| compound | symmetry | system | lab value | method | remark | result |
|---|---|---|---|---|---|---|
| In$_5$GaAs$_6$ | P$\bar{4}$m2, no. 115 | - | - | PBE0 | - | calculated band gap 1.1 eV |
| Hf$_2$Ti$_7$ | Amm2, no. 38 | [100] axis strained by +3%, remaining dimensions unchanged | - | DFT (LDA) | - | average nearest-neighbor distance 2.671 Å; minimum first-shell distance around Hf 2.603 Å; maximum distance from Hf to its first-shell neighbors 3.086 Å |
| beta-quartz GeO2 | P6222 | - | GeO2 (rutile, P42/mnm): band gap = 4.6 eV | DFT-PBE | - | calculated band gap 3.0 eV |
| 27R-SiC | R3m | +1% uniaxial strain along [1-100] | unstrained SiC (27-layer polytype, R3m): volume = 10.34 Å³/atom (diffraction) | MACE-MPA-0 (machine-learned potential) | - | volume 11 Å^3/atom |
| MoSSe | P$\bar{6}$m2, no. 187 | external pressure of 1 GPa | - | B3LYP | - | calculated E$_g$ (direct) 1.778 eV |
| Ta$_3$Nb$_3$Pb$_2$ | R32, no. 155 | - | - | PET-OMAD-S (machine-learned potential) | - | volume 19 Å^3/atom |
| ZrSi$_2$O$_6$ | C222, no. 21 | external pressure of 1.5 GPa | - | rigid-ion Morse (force field) | - | volume 17 Å^3/atom |
| orthorhombic MgSiN$_2$ | - | under biaxial strain of -3% in the (100) plane | MgSiN2 (Pna21): a = 5.271, b = 6.469, c = 4.984 Å (10 K, time-of-flight neutron powder diffraction, on the paper's own axes); unstrained MgSiN2 (Pna21): density = 3140 kg/m³ (ceramic, 300 K) | DFT-PBEsol | - | unit-cell parameter a 5.400 Å; unit-cell edge length b 6.276 Å; unit cell dimension c 4.844 Å; crystal density 3.253 g/cm^3; average nearest-neighbor distance 1.803 Å; minimum first-shell distance around Si 1.716 Å |
| In4SbP3 | P-43m | - | - | SevenNet-l3i5 (machine-learned potential) | without LO-TO splitting | top zone-centre optical mode 309 1/cm |
| Mn$_5$Si$_3$ | P6$_3$/mcm, no. 193 | uniaxial strain ε = -1% along [11$\bar{2}$0] | - | MACE-MPA-0 (machine-learned potential) | - | E$_{strained}$ − E$_{unstrained}$ 0.936 meV/atom; uniaxial stress σ (positive in tension) -2.613 GPa |
| HfTi$_3$Ge$_2$Si$_6$ | P2, no. 3 | external pressure of 12 GPa | - | DFT (LDA) | - | calculated band gap 0.0 eV |
| Co$_2$PI | P$\bar{6}$m2, no. 187 | external pressure of 15 GPa | - | DFT-PBE | - | change in cell volume -10.55 % |
| YGaAl$_6$O$_{12}$ | P1, no. 1 | - | - | DFT-PBE | - | volume 11 Å^3/atom |
| B$_2$NP | P3m1, no. 156 | - | - | PET-OMat-S (machine-learned potential) | without LO-TO splitting | top zone-centre optical mode 959 1/cm |
| Cd$_3$Hg$_5$S$_8$ | P3m1, no. 156 | - | - | DFT-PBE | - | volume 26 Å^3/atom |
| W$_3$MoO$_{12}$ | P4/mmm, no. 123 | - | - | PET-OMat-S (machine-learned potential) | - | G$_{Hill}$ 122.4 GPa; Young's modulus (Voigt–Reuss–Hill average) 308.2 GPa; elastic tensor component C$_{11}$ 570.6 GPa; elastic tensor component C$_{12}$ 35.09 GPa; elastic tensor component C$_{13}$ 33.14 GPa; elastic tensor component C$_{33}$ 570.9 GPa |